crystal, system, functional, calculated bandgap [eV], observed
B2 RuAl, "+2.4% equibiaxial strain in (001), other strain components zero", revTPSS, 0.00, "unstrained RuAl (Pm-3m): band gap = 0 eV (metallic, no gap)"